DFT results

BEEF-vdW predicts that L10 PtHg has a longitudinal speed of sound of 3.07 km/s, a transverse speed of sound of 1.35 km/s and a Debye temperature of 170 K. Experimentally, PtHg (phase not stated) has a Debye temperature of 206 K (from two-phase Hg63Pt37 sample, Mössbauer recoil-free fraction).

OFR2 gives half-Heusler titanium nickel tin a longitudinal speed of sound of 5.75 km/s, a transverse speed of sound of 3.21 km/s and a Debye temperature of 414 K. As measured, it has a Debye temperature of 417 K (calorimetric, low-temperature specific heat).

PBE+U predicts that half-Heusler MnNiSb has a longitudinal speed of sound of 4.55 km/s, a transverse speed of sound of 2.46 km/s and a Debye temperature of 310 K. Measurements on it find a Debye temperature of 312 K (bulk, from wave vector dependent scattering, inelastic neutron scattering).

r2SCAN gives CaMn2O4 (Pbcm) a longitudinal speed of sound of 6.98 km/s, a transverse speed of sound of 4.07 km/s and a Debye temperature of 604 K.

optB88-vdW predicts that A15 vanadium-gallium has a longitudinal speed of sound of 5.25 km/s, a transverse speed of sound of 1.27 km/s and a Debye temperature of 180 K. Experiment gives it a Debye temperature of 310 K (0 K, calorimetric, argon-quenched from 1250 °C).

PBEsol predicts that AlB2-type magnesium diboride (#191) has a longitudinal speed of sound of 10.8 km/s, a transverse speed of sound of 6.76 km/s and a Debye temperature of 1023 K. As measured, it has a Debye temperature of 965 K (polycrystal, calorimetric).

revPBE predicts that hcp thulium has a longitudinal speed of sound of 3.03 km/s, a transverse speed of sound of 1.81 km/s and a Debye temperature of 189 K. In the lab, it shows a longitudinal speed of sound of 3.02 km/s, a transverse speed of sound of 1.809 km/s (293 K) and a Debye temperature of 200 K.

r2SCAN gives lanthanum tritelluride (#63) a longitudinal speed of sound of 2.95 km/s, a transverse speed of sound of 1.67 km/s and a Debye temperature of 155 K. Experiment gives it a Debye temperature of 180 K (from the low-temperature heat capacity, on a single crystal).